[optB86b-vdW] ZnLa2N2 (space group I4/mmm), at the lattice parameters of MgLa2N2: density of states within about 0.2 eV of the Fermi level = 0.312 states/eV per atom
[PBEsol] HgPb3Se3Te (space group R3m), under 6 GPa: volume = 24.1 Å³/atom
[HSE06] K2AuBr4 (space group P4/mmm): elastic constant C44 = 4.53 GPa, Poisson's ratio (Hill average) = 0.276, longitudinal speed of sound in a polycrystal = 2.161 km/s, transverse speed of sound in a polycrystal = 1.203 km/s, elastic Debye temperature = 121.3 K
[PET-MAD-S 1.6 (machine-learned potential)] nickel monosilicide (space group Pmmn), sheared by +1.5% between the [010] and [100] axes: energy relative to the unstrained cell = 0.783 meV/atom, shear stress = 1.495 GPa
[HISS] Tl4AsBi3 (space group P-43m): bulk modulus = 38 GPa
[r²SCAN+rVV10] Co2NiGa (space group F-43m): magnetic moment = 0.99 μB/atom
[HSE06] YZrBi (space group I4/mmm): formation energy = -0.71 eV/atom
[PBEsol] 3R-silver indium oxide, -2% [11-20] uniaxial strain (remark: without LO-TO splitting): highest zone-center phonon = 604 cm-1 [lab value: unstrained AgInO2 (3-layer polytype, R-3m): highest zone-centre phonon 614 cm⁻¹ (powder, Raman)]
[rev-vdW-DF2] BaAg2HfSe3S (space group P1): volume = 27.4 Å³/atom
[PET-OMAD-S (machine-learned potential)] Mg2AsN3 (space group Cmc21): volume = 12.2 Å³/atom
[PBEsol] KAlSiO4 (space group I-4) (remark: without LO-TO splitting): highest zone-center phonon = 997 cm-1
[PBEsol] ScZr3 (space group Pmm2): resistivity at 300 K = 50.6 μΩ cm
[SevenNet-l3i5+D3(BJ) (machine-learned potential)] ZnCdAl2Br8 (space group P1): bulk modulus = 8 GPa
[LDA] CaAlSnH (space group P3m1): hole mass (harmonic mean over directions) = 0.159 m_e
[SevenNet-0 (machine-learned potential)] NbZr2TiN2 (space group Amm2): lowest optical phonon at the zone centre (negative if imaginary) = -39.00 cm⁻¹
[vdW-DF] SrZnSi2N4 (space group I-4) (remark: doubtful: it includes the strain energy of another functional's geometry): formation energy = -1.01 eV/atom
[r²SCAN] B1 aluminum nitride (remark: without LO-TO splitting): highest zone-center phonon = 467 cm-1 [lab value: AlN (F-43m): highest zone-centre phonon 646 cm⁻¹ (film, infrared spectroscopic ellipsometry)]
[HSE06] SiGe (space group P63mc): calculated band gap = 1.06 eV [lab value: Si0.5Ge0.5 (alloy, amorphous): optical gap 1.43 eV (film, hydrogenated a-Si,Ge:H, about 50 at.% Ge, magnetron sputtered, Tauc plot)]
[r²SCAN] Mn3AgN (space group P-4m2): volume = 13.1 Å³/atom [lab value: Mn3AgN (Pm-3m): volume 12.99 Å³/atom (diffraction)]
[r²SCAN+SOC] WB2 (space group R-3m): formation energy = -0.32 eV/atom
[r²SCAN+rVV10] Au3In (space group Pm-3m): formation energy = -0.12 eV/atom
[HSE06] chromium monocarbide (space group Fm-3m), (110)-plane biaxial strain: -1.6% (remark: without LO-TO splitting): highest zone-center phonon = 498 cm-1
[PBEsol] Pb2MgSe3 (space group P-3m1): bulk modulus = 57 GPa
[PBEsol] HfTi3Mo2Pt2 (space group I4mm), (110)-plane biaxial strain: -1.2%: lowest optical phonon at the zone centre (negative if imaginary) = 67.29 cm⁻¹
[MACE-MPA-0+D3(BJ) (machine-learned potential)] Ba2C3 (space group Pnnm) (remark: doubtful: it relaxed to a cell whose proportions differ from the given one's by over 8%): bulk modulus = 48 GPa
[r²SCAN] V2MoCr (space group Fm-3m), -0.75% [110] uniaxial strain: calculated band gap = 0.00 eV
[r²SCAN+rVV10] 1T-vanadium ditelluride (space group P-3m1), (0001)-plane biaxial strain: -3%: magnetic moment = 0.45 μB/atom
[PBEsol] AgPbAsO4 (space group P-1): static dielectric constant = 15.6
[LDA] BeCu2Cl4 (space group I-42m): electron effective mass = 0.35 m_e
[r²SCAN] Mg3Pt2Au (space group P4/mmm), (110)-plane biaxial strain: +1.5%: calculated band gap = 0.00 eV
[PET-MAD-S 1.6 (machine-learned potential)] Al3P2As (space group I-4m2), under 1 GPa: volume = 21.0 Å³/atom
[v2-sregTM] CuBiOTe (space group P4/nmm), under uniaxial strain of +1.5% in the [100] direction, other dimensions fixed: density of states within about 0.2 eV of the Fermi level = 0.087 states/eV per atom